At the DFT-PBEsol level, HfZr$_{5}$Au$_{2}$Ag (space group Fmm2) ((001) biaxial strain, ε = +3%) shows an electronic density of states near the Fermi level (within about 0.2 eV) of 0.657 states/eV per atom, an energy difference ΔE with respect to the unstrained lattice of 9.952 meV per atom and an average in-plane stress (σ$_{xx}$ + σ$_{yy}$)/2 (tensile > 0) of 2.739 GPa.
According to DFT-PBE, Sn$_{3}$Al (space group P-6m2) has an electronic density of states near the Fermi level (within about 0.2 eV) of 0.551 states/eV per atom and a Fermi-surface average of v$_{F}$ of 10.44 10⁵ m/s.
At the MACE-MPA-0 (machine-learned potential) level, LaLuAl$_{2}$O$_{6}$ (space group Pmma) (Pmma-ordered, unlike-pair fraction 67%) shows a cell volume per atom of 11 Å^3/atom.
According to DFT-r2SCAN, beta-disilver telluride ((010) biaxial strain, ε = -4.5%) has a cell volume per atom of 22 Å^3/atom. Measurements on unstrained Ag2Te (P21/c) find a volume of 22.56 Å³/atom (297 K, diffraction).
At the DFT (LDA) level, zinc-blende aluminium antimonide ((001) biaxial strain, ε = -3.6%) shows a lowest Γ-point phonon frequency excluding acoustic modes (imaginary reported as negative) of 325.0 cm⁻¹.
According to PET-OMat-S (machine-learned potential), dimolybdenum nitride (space group I4$_{1}$/amd) has a cell volume per atom of 12 Å^3/atom. Measurements on it find a volume of 11.76 Å³/atom (diffraction).
At the PBE+U level, monoclinic RbK2FeO3 (space group C2/m) shows an a-axis lattice constant of 7.488 Å, a lattice constant b of 11.30 Å, a c of 6.670 Å and a β (conventional cell) of 103.0 °.
At the DFT-PBEsol level, B2 ZrRu shows an electronic density of states near the Fermi level (within about 0.2 eV) of 0.304 states/eV per atom, a Fermi-surface average of v$_{F}$ of 6.464 10⁵ m/s, an intraband plasma frequency ω$_{p}$ (isotropic average) of 4.938 eV and a ρ$_{0λ}$ averaged over transport directions of 15.87 10⁻¹⁶ Ω m².
At the HSE06@PBE level, ordered Rb$_{0.5}$K$_{0.5}$AsF$_{6}$ (space group P-1) (biaxially strained by +1.6% in the (001) plane, cell otherwise fixed) shows a calculated band gap of 7.8 eV.
At the DFT-PBE level, ScTiSO$_{6}$ (space group P312) shows a calculated band gap of 0.0 eV.
According to DFT-PBE, Pd5Hg (space group P3m1) has a cell volume per atom of 16 Å^3/atom.
At the revPBE+SOC level, CsCl-type RuTi shows an electronic density of states near the Fermi level (within about 0.2 eV) of 0.251 states/eV per atom and a Fermi-surface average of v$_{F}$ of 7.300 10⁵ m/s.